[DFT-r2SCAN] Tl2RaO4 [Fd-3m]: formation enthalpy = -1.3 eV atom⁻¹
[DFT-r2SCAN] K3NaPd2Te4 [Pmm2]: density = 4.55 g/cm³, E_hull (compound itself excluded from the hull) = 21 meV per atom, E_coh = 2.99 eV atom⁻¹
[r2SCAN+rVV10] RbV2OSe2 [P4/mmm]: density = 4.99 g/cm³, E_hull (compound itself excluded from the hull) = -103 meV per atom, E_coh = 4.85 eV atom⁻¹, electronic density of states at the Fermi level N(EF) = 0.25 per eV per atom
[DFT-r2SCAN] Th-Fe compound ThFe12 [Cmmm]: V/N = 14 Å³ per atom
[r2SCAN+U] CaCo4O5 [Pnnm]: maximum on-site magnetic moment = 2.48 μB, magnetization = 0.00 T, magnetic energy difference ΔE = E_other − EFM (lowest-energy other order) = -40.5 meV per magnetic atom
[r2SCAN+rVV10] Cs2Ag3InTe4 [P42/mcm]: magnetic moment per atom = 0.0 μB/atom
[DFT-r2SCAN] Co-Cu-Be compound Co2CuBe3 [P4/mmm], non-spin-polarized: V/N = 9 Å³ per atom
[DFT-r2SCAN] SrCuNpN3 [Cmcm]: magnetic moment per atom = 0.0 μB/atom
[DFT-PBE] Hf-Au-Al compound HfAuAl [F-43m]: calculated VBM–CBM gap = 0.6 eV
[HSE06+D3] Hg2AsBr [Pmma]: formation enthalpy = -0.2 eV atom⁻¹
[rev-vdW-DF2] ErHCl [R-3m] (remark: 4f levels left out): area-normalized exfoliation energy = 14.4 meV/Å², depth of the highest occupied state below the vacuum level in an isolated layer = 3.50 eV, calculated band gap shift of the free-standing single layer relative to the bulk = 0.00 eV, vacuum level offset ΔE_vac between the two sides of an isolated layer = 0.00 eV
[PBEsol+U+V (U and V by linear response)] cesium cobalt oxide (Cs2CoO3) [Cmcm], element: Co: energy gap at the PBEsol+U+V level = 2.61 eV
[DFT-r2SCAN] manganese arsenide (Mn3As2) [Pn-3m]: density = 5.14 g/cm³, E_coh = 3.41 eV atom⁻¹
[DFT-r2SCAN] protactinium tungsten oxide (Pa2W2O11) [C2/m]: formation enthalpy = -3.0 eV atom⁻¹
[DFT-PBE] iron tin selenide (FeSnSe2) [P4/nmm]: V/N = 26 Å³ per atom
[DFT-r2SCAN] La-Pt-In compound LaPtIn [P-62m]: formation enthalpy = -1.1 eV atom⁻¹
[r2SCAN+rVV10] Cs2Si2S5 [I-42m]: formation enthalpy = -1.2 eV atom⁻¹
[r2SCAN+rVV10] plumboselite (Pb3O2(SeO3)) [Cmc21]: density = 8.02 g/cm³, E_hull (compound itself excluded from the hull) = 23 meV per atom, E_coh = 4.12 eV atom⁻¹ [lab value: density = 7.98 g/cm³ (orthorhombic, X-ray density)]
[r2SCAN+rVV10] LuBiO2Cl2 [P4/nmm]: V/N = 17 Å³ per atom
[DFT-r2SCAN] calcium cobalt nitride (CaCo2N2) [Immm]: G = 62 GPa, modulus of elasticity = 162 GPa
[r2SCAN+rVV10] Be-Al compound Be13Al [Fm-3c]: density = 1.91 g/cm³, E_hull (compound itself excluded from the hull) = 113 meV per atom, E_coh = 3.76 eV atom⁻¹, electronic density of states at the Fermi level N(EF) = 0.19 per eV per atom
[DFT-r2SCAN] Sr-Zn compound SrZn2 [I4_1/amd]: V/N = 25 Å³ per atom [lab value: SrZn2 (Imma): volume = 24.28 Å³/atom (diffraction)]
[DFT-r2SCAN] Y5Pb3 [P63/mcm]: maximum on-site magnetic moment = 0.06 μB, magnetization = 0.02 T, absolute value of the spin polarization at EF = 2 %, magnetic energy difference ΔE = E_other − EFM (lowest-energy other order) = 0.0 meV per magnetic atom
[HSEsol] magnesium mercury selenide (Mg3Hg2Se5) [I-4m2]: calculated direct gap Eg^dir = 1.39 eV, density = 5.37 g/cm³, E_hull (compound itself excluded from the hull) = 24 meV per atom
[DFT-HSE06] LiBaAs [P63/mmc]: calculated VBM–CBM gap = 1.6 eV
[DFT-r2SCAN] cesium barium lead fluoride (Cs2BaPbF6) [R3]: formation enthalpy = -3.1 eV atom⁻¹
[r2SCAN+U] MgMnVF6 [P42nm]: magnetic moment per atom = 0.2 μB/atom
[DFT-r2SCAN] cerium iron boride (CeFe4B4) [P4_2/n]: density = 7.10 g/cm³, E_hull (compound itself excluded from the hull) = 58 meV per atom, E_coh = 5.58 eV atom⁻¹, electronic density of states at the Fermi level N(EF) = 0.88 per eV per atom
[DFT-r2SCAN] Li-Ni-Pd compound LiNiPd2 [Cmmm]: magnetic energy difference ΔE = E_other − EFM (lowest-energy other order) = 33 meV per magnetic atom
[r2SCAN+rVV10] Mn3Se2S [P-62m]: formation enthalpy = -1.0 eV atom⁻¹
[HSEsol] K4GeSe4 [P-43m]: calculated VBM–CBM gap = 2.3 eV [lab value: K4GeSe4 (cubic): band gap = 2.46 eV]
[DFT-HSE06] LuNiP [F-43m]: calculated VBM–CBM gap = 0.9 eV